Simulation summary

formula & symmetry & case & theory & remark & mean atomic volume [Å^3/atom] & measured \\
\hline
lutetium scandium oxide & P3m1 & - & SevenNet-l3i5 (machine-learned potential) & - & 12.0 & - \\
MoAl2 & I41/amd & at 2 GPa & EAM (force field) & doubtful: it relaxed to a cell whose proportions differ from the given one's by over 8% & 16.7 & - \\
AgLiH$_2$O$_2$ & Pm & at a pressure of 16 GPa & RPBE & - & 8.7 & - \\
NiAl$_4$ & R$\bar{3}$m & - & PBE & - & 14.9 & - \\
MoSTe & R3m & - & PET-OMAD-S (machine-learned potential) & - & 20.4 & - \\
wurtzite cadmium(II) telluride & P6$_3$mc & - & PBEsol & - & 33.9 & CdTe (F-43m): volume 34.01 Å³/atom (diffraction) \\
TiTaO$_4$ & Cmc2$_1$ & - & SevenNet-l3i5 (machine-learned potential) & - & 12.6 & - \\
YCd$_3$ & Fm$\bar{3}$m & at a pressure of 4 GPa & PET-OMat-S (machine-learned potential) & - & 21.8 & YCd3 (Fm-3m) at ambient pressure: volume 25.45 Å³/atom (diffraction) \\
Mn$_6$RuPd & P$\bar{6}$m2 & +1.5% equibiaxial strain in (0001) & PBEsol & - & 11.5 & - \\
gamma-TiCu & P4/nmm & at 3 GPa & PBE & - & 14.1 & TiCu (P4/nmm) at ambient pressure: volume 14.22 Å³/atom (diffraction) \\
ordered Sc$_{0.5}$Al$_{0.5}$N & P2/m & - & PET-OMAD-S (machine-learned potential) & - & 9.8 & - \\
K2AgVS4 & Fddd & - & r2SCAN & - & 26.2 & volume 26.18 Å³/atom (diffraction) \\
Zn$_3$S$_2$Se & P3m1 & +1.2% equibiaxial strain in (11$\bar{2}$0) & PBE+D3(BJ) & - & 21.0 & - \\
NiBrI & R3m & -1% equibiaxial strain in (0001) & rev-vdW-DF2 & - & 25.1 & - \\
yttrium orthoniobate & P2/c & -1% equibiaxial strain in (010) & PBEsol & - & 11.9 & unstrained YNbO4 (C2/c): volume 12.22 Å³/atom (diffraction) \\
Mn$_3$Ni$_2$AgP$_3$ & Amm2 & -0.8% equibiaxial strain in (001) & MACE-MPA-0 (machine-learned potential) & - & 12.8 & - \\
BAlN$_2$ & P$\bar{4}$m2 & - & MACE-MPA-0+D3(BJ) (machine-learned potential) & - & 8.0 & - \\
L12 Au3Ni & Pm-3m & - & PBE & - & 16.2 & - \\
γ-InSe & R3m & +2% uniaxial strain along [0001] & PBE+D3(BJ) & - & 29.7 & - \\
Al5BN3P3 & Cm & - & MACE-MPA-0 (machine-learned potential) & - & 13.9 & - \\
HfZrTi2O8 & C222 & - & PBEsol & - & 12.7 & - \\
Cs3YBr6 & Fm-3m & - & r2SCAN & - & 46.7 & - \\
caesium calcium hydride & Pm$\bar{3}$m & +1% equibiaxial strain in (111) & r2SCAN+D4 & - & 19.6 & - \\
MgSn5O6 & P4mm & -0.8% biaxial strain in the (001) plane & r2SCAN+D3(BJ) & - & 17.1 & - \\
hcp Ni & P63/mmc & - & PBE & - & 10.9 & Ni (Fm-3m): volume 10.94 Å³/atom (293 K, diffraction) \\
CdSbGaS$_4$ & I$\bar{4}$ & - & PET-OMAD-S (machine-learned potential) & - & 24.7 & - \\
Li$_6$NBr$_3$ & Fm$\bar{3}$m & - & PBEsol & - & 17.5 & volume 17.59 Å³/atom (diffraction) \\
Ir2GaSn & P-6m2 & - & PET-OMAD-S (machine-learned potential) & - & 17.7 & - \\
Zr$_5$C$_3$Si$_2$ & R$\bar{3}$m & at a pressure of 3 GPa & r2SCAN & - & 15.4 & - \\
WPt & Pmma & - & LDA & - & 14.8 & - \\
hexagonal diamond elemental silicon & P6$_3$/mmc & +1.2% equibiaxial strain in (0001) & LDA & - & 20.1 & unstrained Si (Fd-3m): volume 20.02 Å³/atom (300 K, diffraction) \\
zinc-blende Si$_{0.5}$Ge$_{0.5}$ & F$\bar{4}$3m & +3.6% equibiaxial strain in (110) & GFN1-xTB (tight binding) & - & 24.4 & - \\